{"compound": "TaGe", "space_group": "Immm, orthorhombic", "method": "revTPSS", "electronic density of states near the Fermi level (within about 0.2 eV) [states/eV per atom]": 0.224, "mean Fermi velocity ⟨vF⟩ [10⁵ m/s]": 4.111}
{"compound": "AlSiO₃", "space_group": "P3̄1m, trigonal", "method": "PBEsol", "static relative permittivity": 7}
{"compound": "K2CeAg2S4", "space_group": "C2/m", "system": "-3% uniaxial strain along [001]", "method": "PET-OMat-S+D3(BJ) (machine-learned potential)", "average volume per atom [Å^3/atom]": 23}
{"compound": "Zr₂N₂O", "space_group": "I4/mmm, tetragonal", "method": "PBEsol", "elastic-constant Debye temperature TD [K]": 388.6}
{"compound": "alpha-ditantalum carbide", "space_group": "P3̄m1, trigonal", "method": "PBEsol", "elastic-constant Debye temperature TD [K]": 434.6}
{"compound": "Ti4C2PSe", "space_group": "P-6m2", "method": "RPA@PBEsol", "remark": "doubtful: it includes the strain energy of another functional's geometry", "formation energy per atom [eV atom⁻¹]": -1.1}
{"compound": "SrAl₂PbO₆", "space_group": "R32, rhombohedral", "method": "PBEsol", "average volume per atom [Å^3/atom]": 11}
{"compound": "CoCuO₄", "space_group": "I4₁md, tetragonal", "system": "on the lattice of IrCuO4", "method": "HSE06", "net magnetization [μB per atom]": 0.7}
{"compound": "FePt₂Ni", "space_group": "P4/mmm, tetragonal", "system": "+1.5% biaxial strain in the (001) plane, other dimensions held", "method": "rMS-RPBEl", "net magnetization [μB per atom]": 1.3}
{"compound": "ZrSnS₄", "space_group": "P4̄m2, tetragonal", "method": "PET-OMat-S (machine-learned potential)", "average volume per atom [Å^3/atom]": 24}
{"compound": "Mo₃W₃Sn₂", "space_group": "R3̄, rhombohedral", "method": "PBEsol", "bulk elastic modulus [GPa]": 247}
{"compound": "RhCo2Ni", "space_group": "Pmm2", "method": "PBEsol", "average volume per atom [Å^3/atom]": 11}
{"compound": "NaPbTiBiO₆", "space_group": "F4̄3m, cubic", "method": "DD-r2SCANH", "calculated minimum vertical band gap [eV]": 2.718}
{"compound": "CoPd", "space_group": "Pmma, orthorhombic", "system": "at 20 GPa", "method": "r²SCAN", "net magnetization [μB per atom]": 1.2, "experimental value": "CoPd (Fm-3m) at ambient pressure: saturation moment per atom 1.16 μB (extrapolated to 0 K and infinite field, magnetic induction)"}
{"compound": "antiperovskite Sc3InN", "space_group": "Pm-3m", "system": "at 3 GPa", "method": "r2SCAN-L", "average volume per atom [Å^3/atom]": 17, "experimental value": "Sc3InN (Pm-3m) at ambient pressure: volume 17.60 Å³/atom (diffraction)"}
{"compound": "K₂CP₂", "space_group": "C2/m, monoclinic", "method": "optB86b-vdW", "formation energy per atom [eV atom⁻¹]": -0.2}
{"compound": "CsHI2", "space_group": "I4/mcm", "system": "-0.5% uniaxial strain along [100]", "method": "HSE06", "calculated minimum vertical band gap [eV]": 4.844, "hole effective mass mh* harmonically averaged over directions [m0]": 0.984, "energy difference ΔE with respect to the unstrained lattice [meV atom⁻¹]": 0.030, "σ (uniaxial, tension positive) [GPa]": -0.044}
{"compound": "ErV₂", "space_group": "P6/mmm, hexagonal", "method": "PBEsol", "remark": "without LO-TO splitting", "highest phonon wavenumber at q = 0 (without LO–TO splitting) [cm^-1]": 198}
{"compound": "L21 MnPd₂In", "method": "PBEsol", "cell length a [Å]": 6.308, "ρ_calc [g cm⁻³]": 10.13, "⟨dNN⟩ [Å]": 2.731, "shortest In–neighbor distance in the first coordination shell [Å]": 2.731, "maximum first-shell bond length around indium [Å]": 2.731, "experimental value": "a = 6.373 Å (L2_1)"}
{"compound": "Hf₃PtS₄Te₄", "space_group": "P2/m, monoclinic", "method": "r2SCAN+rVV10", "average volume per atom [Å^3/atom]": 27}
{"compound": "HfTiMo2Si4", "space_group": "Pmm2", "system": "at 4.5 GPa", "method": "r²SCAN", "average volume per atom [Å^3/atom]": 15}
{"compound": "La₃Pt₃Bi₄", "space_group": "I4̄3d, cubic", "system": "+2% biaxial strain in the (001) plane", "method": "r²SCAN", "ρ_calc [g cm⁻³]": 11.20, "⟨dNN⟩ [Å]": 2.942, "shortest Bi–neighbor distance in the first coordination shell [Å]": 2.861, "maximum first-shell bond length around bismuth [Å]": 2.896, "strain perpendicular to the (001) plane [%]": -2.101}
{"compound": "UBi₂O₆", "space_group": "P3̄m1, trigonal", "method": "MS0", "calculated minimum vertical band gap [eV]": 1.837}
{"compound": "InAl₅P₆", "space_group": "C222, orthorhombic", "system": "-0.75% biaxial strain in the (001) plane", "method": "GFN1-xTB (tight binding)", "energy difference ΔE with respect to the unstrained lattice [meV atom⁻¹]": 0.728, "avg. in-plane stress (+ = tension) [GPa]": -0.722}
{"compound": "Sc2Zr3Co2", "space_group": "C2/m", "system": "at 3 GPa", "method": "HSE06", "electronic density of states near the Fermi level (within about 0.2 eV) [states/eV per atom]": 0.819}
{"compound": "Pb4Cd2Se3Te3", "space_group": "Cm", "system": "at 3 GPa", "method": "HSE06", "calculated VBM–CBM gap [eV]": 0.7}
{"compound": "HfSiO4", "space_group": "I41/amd", "system": "+1% uniaxial strain along [001]", "method": "r²SCAN", "average volume per atom [Å^3/atom]": 11, "experimental value": "unstrained HfSiO4 (I41/amd): volume 10.73 Å³/atom (diffraction)"}
{"compound": "Cd5BeS5Se", "space_group": "Cm", "method": "PBEsol", "formation energy per atom [eV atom⁻¹]": -0.6}
{"compound": "YZnPb", "space_group": "P6₃/mmc, hexagonal", "system": "-1.5% biaxial strain in the (11-20) plane", "method": "r2SCAN+rVV10+SOC", "average volume per atom [Å^3/atom]": 23}
{"compound": "HfMnGaC", "space_group": "P-6m2", "system": "spins ferromagnetic", "method": "vdW-DF-cx+SOC", "electronic density of states near the Fermi level (within about 0.2 eV) [states/eV per atom]": 0.612, "largest local spin magnetic moment μ_spin [Bohr magnetons]": 1.326, "magnitude of the largest atomic orbital magnetic moment [Bohr magnetons]": 0.008}
{"compound": "LaMn₂GeSi", "space_group": "I4mm, tetragonal", "system": "spins alternating (001) planes", "method": "PBEsol", "cell length a [Å]": 3.987, "c-axis length [Å]": 10.69, "ρ_calc [g cm⁻³]": 6.832, "⟨dNN⟩ [Å]": 2.519}
{"compound": "hexagonal close-packed aluminium", "system": "-1.6% uniaxial strain along [0001]", "method": "EAM (force field)", "average volume per atom [Å^3/atom]": 17, "experimental value": "unstrained Al (Fm-3m): volume 16.41 Å³/atom (diffraction)"}